triclinic Sr4ZrPb3O12 in P-1, under biaxial strain of +1.6% in the (010) plane, other dimensions fixed by HSE06 → calculated Eg^dir 2.070 eV
monoclinic Nb2O5 in C2/m, uniaxially strained by +2% along [001] by PBEsol → calculated Eg^dir 2.782 eV; vs expt.: unstrained Nb2O5 (orthorhombic, Pbam): band gap = 3.5 eV
layered hexagonal MgMoN2, uniaxially strained by +2% along [0001] by HSE06 → calculated Eg^dir 2.481 eV
orthorhombic ordered Ga0.75Al0.25P0.25As0.75 in Amm2 by DD-PBE0 → calculated Eg^dir 1.472 eV
orthorhombic SiTe in Cmc21, -3% (010) biaxial strain by HSE06+D3(BJ) → calculated Eg^dir 0.964 eV, total energy per atom referenced to zero strain 16.98 meV/atom, mean in-plane stress (negative in compression) -3.571 GPa
monoclinic ordered Ca2SiSe3.5S0.5 in Pm, +0.8% (100) biaxial strain by r²SCAN+D4 → calculated Eg^dir 2.872 eV
orthorhombic Ag2ZnGeS2Te2 in Fmm2 by HSE06 → calculated Eg^dir 0.393 eV
tetragonal LiGaSe2 in I-42d by MS-PBEl → calculated Eg^dir 2.516 eV; vs expt.: band gap = 3.4 eV (powder, optical band gap)
3R-ScCuO2, uniaxially strained by -1.6% along [1-100] by r2SCAN → calculated Eg^dir 2.444 eV; vs expt.: unstrained ScCuO2 (3-layer polytype, R-3m): optical gap = 3.88 eV (powder, UV-vis absorption spectra)
orthorhombic ordered Hf0.5Zr0.5GeO4 in Cmmm by r²SCAN0 → calculated Eg^dir 4.353 eV
orthorhombic SnSi5 in Imm2, uniaxially strained by -1.5% along [001] by r2SCAN → calculated Eg^dir 0.754 eV
trigonal ordered Mg0.5Hg0.5S in P3m1 by PBEsol → calculated Eg^dir 0.555 eV
rhombohedral HfSeH2 in R3m, cell parameters taken from HfSH2 by LDA (remark: doubtful: the gap is so narrow that the bands may be crossed or inverted) → calculated Eg^dir 0.224 eV
9R perovskite BaSiO3, uniaxially strained by -3% along [1-100] by HSE06 → calculated Eg^dir 5.790 eV
BSi2As in I-42d, +1.5% biaxial strain in the (001) plane, other dimensions held by HSE06 → calculated Eg^dir 0.650 eV, total energy per atom referenced to zero strain 6.209 meV/atom, mean in-plane stress (negative in compression) 3.982 GPa
rhombohedral LiSc2NbO6 in R3 by PBEsol → calculated Eg^dir 3.910 eV